Computed values

r²SCAN+rVV10 gives Cs₅Sc₁₂O₈N₈ in P2/m a density of 3.28 g/cm³, an energy above competing phases of 35 meV/atom, a cohesive energy of 6.00 eV/atom and a states at Fermi level of 0.10 per eV per atom.

GGA-PBEsol predicts that Hf2Sb in I4/mmm has a density of 12.42 g/cm³, an energy above competing phases of 31 meV/atom and a states at Fermi level of 0.64 per eV per atom.

In experiments on Pt2Al (Pmma), the formation enthalpy is -264 kJ/mol, or -0.9121 eV/atom (quoted from the de Boer 1988 and Pretorius 1991 compilations). r²SCAN gives Pt₂Al in Pnma an energy of formation of -0.9 eV/atom.

r²SCAN+U gives NaCrMo₂O₈ in C2/c a bulk modulus of 41 GPa.

r²SCAN, against HSE06's band edges gives N on the O site in La₂Pt₂O₅ in P4₂/m a defect's donor level, below the conduction-band bottom of 2.68 eV, a defect's acceptor level, above the valence-band top of 1.51 eV, a defect's deepest level, from the nearer band edge of 1.51 eV, a peak energy of the acceptor's emission of 1.25 eV and a defect's classical barrier to capture of 0.81 eV.

a learned potential, on slabs that it relaxed and DFT didn't gives Ca₃Ni₂O₆ in R3̄c a mean surface energy of the equilibrium shape, from slabs that a learned potential relaxed and DFT didn't of 1.44 J/m², a share of the equilibrium shape on its main form of face, from slabs that a learned potential relaxed and DFT didn't of 34 %, a flatness of the equilibrium shape, from slabs that a learned potential relaxed and DFT didn't of 1, an elongation of the equilibrium shape, from slabs that a learned potential relaxed and DFT didn't of 1.05 and a sphericity of the equilibrium shape, from slabs that a learned potential relaxed and DFT didn't of 0.95.

r²SCAN gives YGe₄ in P3̄m1 a volume of 23 Å³/atom.

r²SCAN gives a (101) slab of LiTa₃Ru₄ in I4/mmm a work function of 4.0 eV.

r²SCAN gives Ag₃Mg₂TaO₆ in C2/m an energy of formation of -2.0 eV/atom.

a learned potential, on slabs that it relaxed and DFT didn't gives ordered Zr₂Se₀.₅S₀.₅ in P4mm a mean surface energy of the equilibrium shape, from slabs that a learned potential relaxed and DFT didn't of 0.94 J/m², a share of the equilibrium shape on its main form of face, from slabs that a learned potential relaxed and DFT didn't of 58 %, a flatness of the equilibrium shape, from slabs that a learned potential relaxed and DFT didn't of 2.68, an elongation of the equilibrium shape, from slabs that a learned potential relaxed and DFT didn't of 1 and a sphericity of the equilibrium shape, from slabs that a learned potential relaxed and DFT didn't of 0.74.

r²SCAN gives Sc₂Hf₅NbN₈ in I4/mmm a shear modulus of 173 GPa and a Young's modulus of 428 GPa.

r²SCAN gives TaGa₂ in Cmcm a net moment of 0.0 μB/atom.